Formula, Symmetry, experiment, Functional, Incompressibility [GPa]
Ca2 Cd1 Se3, C2/c, -, r2SCAN+rVV10, 59
monoclinic nickel diphosphide, -, -, r2SCAN, 120
La2 Pt6 Si1, P-3m1, -, r2SCAN, 158
Al2 Fe3 Si3, P-1, "bulk modulus 152 GPa (polycrystal, 98% dense, ultrasonic sound velocities)", r2SCAN, 187
Bi1 Pt2 Te3, P-3m1, -, r2SCAN+rVV10, 62
Ge3 Sc1, Cmcm, -, r2SCAN+rVV10, 89
In2 Si1 Te6, C2/c, -, r2SCAN+rVV10, 16
Ti4NiC2, Cmcm, -, r2SCAN, 195
Cu1 S4 Ta2, P3m1, -, r2SCAN+D4, 67
Sc4C2Se, R-3m, -, r2SCAN, 93
O9 Rb2 Si3 Th1, P63/m, -, r2SCAN, 55
Sc5GaTe4, I4/m, -, r2SCAN+rVV10, 67
Hg1 O4 Zn3, Pmn21, -, r2SCAN, 134
Ag1 Te2 Y1, P-421m, -, r2SCAN+rVV10, 47
Ca1 Hf4 O32 Sr23, Cmmm, -, r2SCAN, 94
Bi2 Ge2 S5, P-3m1, -, r2SCAN, 29
Ag8NiSn3Te4S8, Cm, -, r2SCAN+rVV10, 55
Cl3 Li1 Zn1, Cmc21, -, r2SCAN+rVV10, 20
Sn2 Zr3, P4/mbm, -, r2SCAN, 112
As1 Re1 Ta1, Pnma, -, r2SCAN, 249
Ag19 Cu21, P1, -, r2SCAN, 126
Mo1 O3 Sc1, R-3, -, r2SCAN+U, 194
Ga1 Pd1 Y2, Pmma, -, r2SCAN, 80
Sc5Ru3, P63/mcm, -, PBEsol, 107
Bi1 Mg1 Zr1, P4/nmm, -, r2SCAN, 69
Y6AgS4, C2/m, -, r2SCAN, 79
MnAs2O6, P-31m, -, r2SCAN, 155
Cu1 O4 Ru1, Pnc2, -, r2SCAN, 191
Cd1 F6 Pt1, R-3, -, r2SCAN, 33
portlandite (hydrated lime), -, "bulk modulus 31.6 GPa (single crystal, Brillouin scattering)", r2SCAN+rVV10, 43
Cd2 Mg1 Se3, Imm2, -, r2SCAN, 51
Ag3PTe4, Pmn21, -, r2SCAN+rVV10, 41